DFT results

DFT-r2SCAN predicts that tetragonal Zr$_2$TaNi (space group P4/mmm) has a volume of 18.4 Å³/atom.

DFT-r2SCAN gives orthorhombic TaMo$_2$B$_4$ (space group Immm) a volume of 9.8 Å³/atom.

DFT-r2SCAN gives tetragonal Ag$_2$CuSn (space group P4/mmm) a volume of 17.3 Å³/atom.

DFT-r2SCAN predicts that monoclinic Hf$_3$TiSi$_4$ (space group Pm) has a volume of 16.4 Å³/atom.

r2SCAN+U gives MnRhSnO6 (space group P42nm) a volume of 10.6 Å³/atom.

Experimentally, Ca2YW2O8(AsO4) (I41/a) has a volume of 12.41 Å³/atom (293 K, diffraction). DFT-r2SCAN gives Ca2YW2O8(AsO4) (space group I41/a) a volume of 12.5 Å³/atom.

r2SCAN+U predicts that monoclinic Sr$_2$Ni$_3$F$_{10}$ (space group C2/m) has a volume of 12.4 Å³/atom.

DFT-r2SCAN gives Ca3LaP2N (space group Immm) a volume of 23.9 Å³/atom.

r2SCAN+U+rVV10 gives monoclinic Hg$_2$V$_3$Cl$_8$ (space group C2/m) a volume of 27.8 Å³/atom.

DFT-r2SCAN gives tetragonal La$_2$PtAg (space group P4/mmm) a volume of 26.0 Å³/atom.

DFT-r2SCAN gives tetragonal Sc$_5$Ge$_2$Bi (space group I4/mcm) a volume of 21.7 Å³/atom.

r2SCAN+rVV10 gives monoclinic RbTl$_2$BSe$_3$ (space group P2$_1$/m) a volume of 28.4 Å³/atom.

r2SCAN+rVV10 predicts that rhombohedral AcPuTe$_2$ (space group R$\bar{3}$m) has a volume of 34.3 Å³/atom.

DFT-r2SCAN gives cubic AuZr$_4$S$_8$ (space group F$\bar{4}$3m) a volume of 22.9 Å³/atom.

r2SCAN+U predicts that monoclinic LiAcPuO$_5$ (space group C2/c) has a volume of 15.5 Å³/atom.

DFT-r2SCAN gives Hf2V3Fe (space group P63/mmc) a volume of 15.7 Å³/atom.